First-principles data

PET-MAD-S 1.6 (machine-learned potential) run on RhCu2 (space group #139) finished: heat of formation = 0.1 eV per atom
LAK run on zircon-type HfSiO4 (remark: doubtful: it includes the strain energy of another functional's geometry) finished: heat of formation = -3.5 eV per atom [lab value: formation enthalpy -2050.6 kJ/mol (hafnon (zircon structure), 298 K, drop solution calorimetry)]
PW91 run on Si6CN7 (space group #1), middle impurity pair finished: maximum site-projected spin moment = 0.586 μ_B
Stillinger-Weber (force field) run on Zn5S4Se (space group Cm) finished: GH = 28.60 GPa, VRH Young's modulus = 76.88 GPa, Poisson's ratio (Voigt–Reuss–Hill average) = 0.344, polycrystalline longitudinal sound velocity = 5.274 km s⁻¹, transverse wave speed cT in a polycrystalline solid = 2.572 km s⁻¹, Debye temperature ΘD from the average sound velocity = 314.3 K
GGA-PBE run on ZrSiS (space group P4/nmm), (100) surface, 3.5 Å film finished: WF = 4.6 eV
r²SCAN run on NiAs-type SnCu (space group P63/mmc), Co substituting for Cu, 1 in 16 (remark: doubtful: it includes the strain energy of another functional's geometry) finished: ΔE_sub = 0.1 eV
GGA-PBEsol run on ScInN2(010) (space group #12), 6.5 Å slab finished: CBM depth below vacuum = 3.8 eV
r²SCAN run on TiVO4 (space group Cmmm) (remark: doubtful: it includes the strain energy of another functional's geometry) finished: heat of formation = -2.9 eV per atom
GGA-PBEsol run on Ta3Nb2C5 (space group #12), neutral V_Nb, relative to the pure elements, supercell of 30 atoms finished: formation energy = 4.4 eV
LDA run on PdNiSi2 (space group Pmm2), (110) surface, 9.1 Å film finished: average DOS within approximately ±0.2 eV of the Fermi level = 0.258 states/eV per atom
r²SCAN run on Sc4AlN5(100) (space group #12), 4.5 Å slab (remark: doubtful: it includes the strain energy of another functional's geometry) finished: surface formation energy = 3.8 J/m^2
MACE-MPA-0 (machine-learned potential) run on Mg3Cd (space group Pm-3m), (111) surface, 7.6 Å film finished: surface formation energy = 0.5 J/m^2
PET-OMat-S (machine-learned potential) run on Ru2PtCoAl2 (space group #99) finished: volume = 14 Å3/atom
WC run on Te-I finished: volume = 32 Å3/atom [lab value: volume 33.99 Å³/atom (diffraction)]
r²SCAN+D3(BJ) run on ThTe2I2 (space group #12) finished: calculated minimum direct band gap = 1.109 eV
GGA-PBE run on AlPN2, Ge_Al in a sheet, dopant: Ge, 25% (remark: doubtful) finished: WF = 4.0 eV
r²SCAN run on CdCl2, Sb_Cd in a sheet, dopant: Sb, 8.33% finished: thickness t measured between outermost atomic centres = 2.881 Å, average distance from the dopant site to its 6 nearest neighbors = 2.842 Å, relative change in area per atom = 3.081 %
r²SCAN run on AgCuS(010) (space group #62), 5.9 Å slab finished: CBM depth below vacuum = 3.6 eV
GGA-PBEsol run on yellow-phase CsPbI3(010), 7.1 Å slab finished: CBM depth below vacuum = 3.4 eV
GGA-PBE run on rutile TiO2(100) (space group #136), 11.5 Å slab finished: CBM depth below vacuum = 5.6 eV [lab value: TiO2 (rutile, P42/mnm): electron affinity 3.9 eV (approximate)]
GGA-PBEsol run on AlCu(10-10) (space group #166), 4.8 Å slab finished: average DOS within approximately ±0.2 eV of the Fermi level = 0.470 states/eV per atom
GGA-PBE run on TaTi(110) (space group #221), 6.9 Å slab finished: calculated electronic band gap = 0.0 eV
r²SCAN run on TaNbTe8 (space group P422) (remark: doubtful: the cell and its end members may not have kept one structure) finished: ΔE_mix vs. P4/mcc TaTe4 and P4/mcc NbTe4 = -0.863 meV per atom
GGA-PBEsol run on Ga6PAs3Sb2 (space group #8), S_As (6-fold site), dopant: S, 16.7% finished: cell parameter a = 5.522 Å, lattice parameter b = 5.385 Å, lattice constant c = 16.34 Å, average distance from the dopant site to its 6 nearest neighbors = 2.669 Å, ΔV/V (per-atom volumes) = -0.058 %